First-principles data

At the PBEsol level, CoCuGeSi [Pm] (-0.8% uniaxial strain along [010]) shows a cell volume per atom of 12.9 Å³/atom. According to PET-OMat-S (machine-learned potential), CoRhAl6 [P-6m2] has a cell volume per atom of 14.9 Å³/atom. Experimentally, HgTe (F-43m) has a volume of 34.01 Å³/atom (diffraction). At the PET-OMat-S (machine-learned potential) level, wurtzite HgTe [P63mc] shows a cell volume per atom of 37.0 Å³/atom. When MnSe (P63mc) at ambient pressure is measured, the volume is 24.70 Å³/atom (diffraction). According to r²SCAN, MnSe [P63/mmc] (at 8 GPa) (remark: not the ground state; doubtful) has a cell volume per atom of 18.7 Å³/atom. At the rVV10 level, Zr3CN2 [P-3m1] shows a cell volume per atom of 12.7 Å³/atom. At the PET-OMat-S (machine-learned potential) level, HfWN2 [P3m1] shows a cell volume per atom of 13.5 Å³/atom. At the LDA level, selenium disulfide [C2] shows a cell volume per atom of 21.2 Å³/atom. When MgAu (Pm-3m) at ambient pressure is measured, the volume is 17.31 Å³/atom (diffraction). At the EAM (force field) level, B2 MgAu [Pm-3m] (at 4 GPa) shows a cell volume per atom of 18.4 Å³/atom. At the PBEsol level, RuCuAl12 [Amm2] (at 2.5 GPa) shows a cell volume per atom of 15.3 Å³/atom. At the LDA level, Y4HfZrSi2O14 [Cm] shows a cell volume per atom of 13.9 Å³/atom. At the PBEsol level, In2PAs [P-4m2] shows a cell volume per atom of 26.8 Å³/atom. At the MACE-MPA-0 (machine-learned potential) level, HfTiGe2O8 [Pm] (remark: doubtful) shows a cell volume per atom of 17.3 Å³/atom. According to PBEsol, Ti5Nb [Pmm2] has a cell volume per atom of 16.6 Å³/atom. According to PBE, HfNbCN [P4/mmm] has a cell volume per atom of 11.4 Å³/atom. Experiment gives PbTe (Fm-3m) a volume of 33.61 Å³/atom (298 K, diffraction). According to PBE, rock salt lead(II) telluride [Fm-3m] has a cell volume per atom of 35.8 Å³/atom. According to r²SCAN, GeSi15 [Amm2] (+1.5% biaxial strain in the (010) plane) has a cell volume per atom of 20.7 Å³/atom. At the SevenNet-0 (machine-learned potential) level, K2AgNiF6 [Fm-3m] shows a cell volume per atom of 15.2 Å³/atom. At the PET-OMat-S (machine-learned potential) level, YZr2Ni3Al3 [Amm2] shows a cell volume per atom of 16.7 Å³/atom. Experimentally, unstrained SiC (P3m1) has a volume of 10.35 Å³/atom (diffraction). According to Tersoff (force field), 14H-silicon carbide (+0.8% uniaxial strain along [11-20]) has a cell volume per atom of 10.1 Å³/atom. According to PBEsol, In2AlGaN4 [P3m1] (+1.6% uniaxial strain along [11-20]) has a cell volume per atom of 13.2 Å³/atom. At the PBE level, KTiOTe [Pmm2] (+2% biaxial strain in the (010) plane) shows a cell volume per atom of 28.1 Å³/atom. Experiment gives BaTe (Fm-3m) a volume of 42.62 Å³/atom (diffraction). According to r²SCAN, NaCl-type barium telluride has a cell volume per atom of 44.3 Å³/atom. According to LDA, B2 MgSc has a cell volume per atom of 21.7 Å³/atom. According to PBEsol, Al2CS [P3m1] (-0.8% biaxial strain in the (11-20) plane) has a cell volume per atom of 15.2 Å³/atom.